## B-Nb2O5, hydrogen-on-oxygen substitution (next to 3 Nb), 1 of 20 replaced
DD-PBE0 results
calculated largest energy gap near the Fermi level: 2.619 eV
calculated energy of the lowest unoccupied state relative to the highest occupied state: 1.375 eV
total spin moment per cell: 1 μ_B
maximum local spin moment: 0.394 μ_B
lab value: undoped Nb2O5 (amorphous): band gap = 3.4 eV

## Mo1 O5 V1 (space group P4/n, tetragonal), fluorine-on-oxygen substitution (1-fold site), 10% F doping
HSE06+D3 results
calculated largest energy gap near the Fermi level: 2.263 eV
calculated energy of the lowest unoccupied state relative to the highest occupied state: 2.263 eV
total spin moment per cell: 3 μ_B
maximum local spin moment: 1.852 μ_B
lab value: undoped Mo1 O5 V1 (P4/n): band gap = 1.6 eV (photoacoustic spectroscopy)

## elpasolite K2LiAlH6
DFT-LDA results
calculated largest energy gap near the Fermi level: 2.113 eV
calculated energy of the lowest unoccupied state relative to the highest occupied state: 2.113 eV

## As2 Ga6 P3 Sb1 (space group Cm, monoclinic)
HSE06 hybrid DFT results
calculated largest energy gap near the Fermi level: 1.036 eV
calculated energy of the lowest unoccupied state relative to the highest occupied state: 1.036 eV

## Mg1 Se2 Zn1 (space group Cm, monoclinic), aluminum-on-zinc substitution (site 1 of 4), 1 of 8 replaced
HSE06 hybrid DFT results
calculated largest energy gap near the Fermi level: 2.511 eV
calculated energy of the lowest unoccupied state relative to the highest occupied state: 0.000 eV

## Cu1 In1 Si1 Te4 (space group I-4, tetragonal)
GGA-PBEsol results
calculated largest energy gap near the Fermi level: 0.882 eV
calculated energy of the lowest unoccupied state relative to the highest occupied state: 0.882 eV

## CuInBrI3 (space group P1), Se substituting for I (site 3 of 3), 1 in 15
DD-RSH-CAM results
remark: doubtful
calculated largest energy gap near the Fermi level: 3.901 eV

## Mg1 O3 Zn2 (space group Pmn2_1, orthorhombic), neutral magnesium-on-zinc antisite defect (site 2 of 2), 48-atom supercell
optB86b-vdW results
calculated largest energy gap near the Fermi level: 1.389 eV
calculated energy of the lowest unoccupied state relative to the highest occupied state: 1.389 eV
lab value: Mg1 O3 Zn2 (alloy, P63mc): band gap = 3.99 eV (film, optical transmission)

## In2 O7 Si2 (space group C2/m, monoclinic), cobalt-on-silicon substitution, 1 of 8 replaced
HSE06 hybrid DFT results
calculated largest energy gap near the Fermi level: 2.821 eV
calculated energy of the lowest unoccupied state relative to the highest occupied state: 2.821 eV
total spin moment per cell: 5 μ_B
maximum local spin moment: 3.259 μ_B

## Au1 K1 Te2 (space group P4/mbm, tetragonal), arsenic-on-tellurium substitution, 1 of 16 replaced
GW (G₀W₀@r2SCAN) results
calculated largest energy gap near the Fermi level: 1.023 eV
calculated energy of the lowest unoccupied state relative to the highest occupied state: 1.023 eV

## Hg1 Se3 Te3 Zn5 (space group P3m1, trigonal)
DD-RSH-CAM results
calculated largest energy gap near the Fermi level: 1.537 eV
calculated energy of the lowest unoccupied state relative to the highest occupied state: 1.537 eV

## O2 Si1 (space group P6_322, hexagonal)
GW (G₀W₀@r2SCAN) results
calculated largest energy gap near the Fermi level: 8.666 eV
calculated energy of the lowest unoccupied state relative to the highest occupied state: 8.666 eV
lab value: O2 Si1 (phase not stated): band gap = 9.0 eV (indirect)